DFT results

stannite Cu2ZnSiTe4, at 3 GPa / HSE06 hybrid DFT / lowest optical phonon frequency at Γ (imaginary shown as negative) 51.12 cm^-1
orthorhombic CdHg4Se3Te2 (space group Imm2), +1.6% biaxial strain in the (001) plane / HSE06 hybrid DFT / elastic strain energy 2.236 meV/atom / mean in-plane normal stress in the tension-positive convention 0.701 GPa
fluorite-type CrO2 (space group Fm-3m) / PBEsol+U+SOC / net spin moment 0.67 μB per atom [experimental value: CrO2 (P42/mnm): saturation moment per atom = 0.677 μB (0 K)]
triclinic PCl2Br (space group P1) / r2SCAN+D3(BJ) (remark: without LO-TO splitting) / top zone-centre optical mode 470 cm^-1
hexagonal close-packed Ru, -1% uniaxial strain along [1-100] / EAM (force field) / elastic strain energy 1.949 meV/atom / axial stress under uniaxial loading (tensile positive) -4.506 GPa
monoclinic In5P3AsSb (space group Cm), +1.5% biaxial strain in the (001) plane / GFN1-xTB (tight binding) / elastic strain energy 2.704 meV/atom / mean in-plane normal stress in the tension-positive convention 1.044 GPa
Ti2AlN (space group P63/mmc), +1% biaxial strain in the (0001) plane, other dimensions held / r2SCAN meta-GGA (remark: without LO-TO splitting) / top zone-centre optical mode 584 cm^-1
orthorhombic CdHg2Se2Te (space group Imm2) / r2SCAN meta-GGA (remark: without LO-TO splitting) / top zone-centre optical mode 177 cm^-1
wurtzite BN, +0.75% shear strain between [11-20] and [1-100] / HSE06 hybrid DFT (remark: without LO-TO splitting) / top zone-centre optical mode 1156 cm^-1 [experimental value: unstrained BN (hexagonal, AA' stacking, P63/mmc): highest zone-centre phonon = 1366 cm⁻¹ (Raman spectroscopy)]
rhombohedral Mg2Cd3Se3Te2 (space group R3m), -3.6% uniaxial strain along [0001] / B1WC / calculated Eg (direct) 1.310 eV
AuZn2AlTe4 (space group I-42m) / PET-OMat-S (machine-learned potential) / compression modulus 45 GPa
tetragonal SnGe4C (space group I-4m2), at 2 GPa / PET-OMat-S (machine-learned potential) / mean atomic volume 20.7 Å³/atom
monoclinic YSc3O8 (space group Cm), +1.6% biaxial strain in the (010) plane / DFT (PBEsol) / mean atomic volume 11.1 Å³/atom
tetragonal YZrIr2Al (space group I-4m2), +2.4% uniaxial strain along [001], other dimensions held / HSE06 hybrid DFT / lowest optical phonon frequency at Γ (imaginary shown as negative) 81.11 cm^-1
Pb2InNbO6 (space group Fm-3m) / DFT-LDA / mean atomic volume 13.2 Å³/atom
tetragonal CdS (space group P42/mnm) / HSE06 hybrid DFT / lattice parameter a 7.157 angstrom / lattice constant c 4.193 angstrom / density ρ 4.468 g/cm³ / avg. NN distance rNN 2.522 angstrom [experimental value: CdS (wurtzite, zincblende): density = 4.82 g/cm³ (300 K)]
cubic Nb2CrMn (space group Fm-3m) / PET-OMat-S (machine-learned potential) (remark: without LO-TO splitting) / top zone-centre optical mode 255 cm^-1
monoclinic CaZnSi (space group C2/m), on the lattice of CaZnAl / N12 / electronic density of states near the Fermi level (within about 0.2 eV) 0.322 states/eV per atom
trigonal Li2Nb2Se3S (space group P3m1) / r2SCAN meta-GGA / me* 0.56 m0
Ir2NiPt2 (space group R-3m) / DFT (PBEsol) / compression modulus 305 GPa
tetragonal AgCuIn2Se4 (space group I-4), at 4 GPa / PBEsol+U (remark: doubtful: the gap is so narrow that the bands may be crossed or inverted) / calculated electronic band gap 0.03 eV [experimental value: AgCuIn2Se4 (alloy, I-42d): band gap = 1.14 eV (film, optical absorption)]
Al3PAsSb (space group C2221) / DFT (PBEsol) (remark: doubtful) / me* 0.30 m0
rhombohedral InGa2Al2Sb5 (space group R3m) / PET-OMat-S (machine-learned potential) / mean atomic volume 31.4 Å³/atom
orthorhombic Ta2O5 (space group Pmmn), +1.5% biaxial strain in the (001) plane / SevenNet-l3i5+D3(BJ) (machine-learned potential) / mean atomic volume 14.4 Å³/atom [experimental value: unstrained Ta2O5 (Pmmm): volume = 12.73 Å³/atom (diffraction)]